| Compound | Symmetry | Case | Method | Remark | Result | expt. |
|---|---|---|---|---|---|---|
| PtCo2NiSi8 | C2/m | - | r2SCAN | - | cell volume per atom 13 Å3/atom | - |
| HfNbPtSe6 | P3m1 | - | r2SCAN | - | electronic DOS in a window of about ±0.2 eV centered on the Fermi energy 0.299 states/eV per atom | - |
| NiAs-type MoN | P63/mmc | +0.75% uniaxial strain along [0001] | PBEsol | - | cell volume per atom 10 Å3/atom | unstrained MoN (P63mc): volume = 10.01 Å³/atom (diffraction) |
| PbZnS2 | P-6m2 | - | HSE06 | - | calculated direct gap Eg,dir 1.007 eV | - |
| Sn4S7Se | Pm | - | PET-OMAD-S+D3(BJ) (machine-learned potential) | - | cell volume per atom 22 Å3/atom | - |
| Janus SnSSe | - | biaxially strained by -1.6% in the (0001) plane | GW (G0W0@PBE) | - | calculated band gap Eg 1.3 eV | SnSSe (alloy, P-3m1): band gap = 1.59 eV (nanostructure, diffuse reflectance) |
| L10 NiPt | - | opposite spins on successive (110) layers | RPBE | - | magnetization M 0.0 μ_B/atom | Ni0.5Pt0.5 (alloy, Fm-3m): saturation moment per atom = 0.22 μB (average moment per atom) |
| Hf3MoN2 | Amm2 | +3.6% uniaxial strain along [001] | PBEsol | - | electronic DOS in a window of about ±0.2 eV centered on the Fermi energy 0.555 states/eV per atom; strain-induced change in total energy 19.64 meV per atom; applied uniaxial stress (σ > 0 for tension) 11.60 GPa | - |
| alumina (Al2O3) | R3m | uniaxially strained by +2.4% along [0001] | PBE | - | strain-induced change in total energy 5.291 meV per atom; applied uniaxial stress (σ > 0 for tension) 7.812 GPa | - |
| Co3Fe | C2/m | - | EAM (force field) | - | Hill shear modulus 51.53 GPa; Young's modulus (Voigt–Reuss–Hill average) 139.9 GPa; Poisson's ratio (Voigt–Reuss–Hill average) 0.358; longitudinal sound speed in the polycrystalline material 5.198 km/s; transverse sound velocity vt of the polycrystalline aggregate 2.446 km/s; Debye temperature from elastic constants 366.2 K | - |
| NbMo | Cmmm | +1.5% biaxial strain in the (100) plane | PBEsol | - | lowest optical-branch frequency at the BZ center (negative for an imaginary mode) 189.7 1/cm | - |
| Al3PAs2 | Cm | - | PBEsol | - | hole effective mass mh* harmonically averaged over directions 0.267 m_e; energy relative to the ordered Imm2 structure 1.763 meV per atom | - |
| IrAl | P3m1 | biaxially strained by -2% in the (0001) plane | PBE | - | lattice strain perpendicular to the (0001) planes 1.266 % | - |
| W2MoGe3Si3 | Cm | -1.5% biaxial strain in the (001) plane | PBE | - | cell volume per atom 14 Å3/atom | - |
| ordered In0.5Al0.5Sb | R3m | - | WC | - | cell volume per atom 32 Å3/atom | - |
| Li4Au2GePb | R3m | - | PBEsol+D3(BJ) | doubtful: it includes the strain energy of another functional's geometry | ΔEf -0.5 eV atom⁻¹ | - |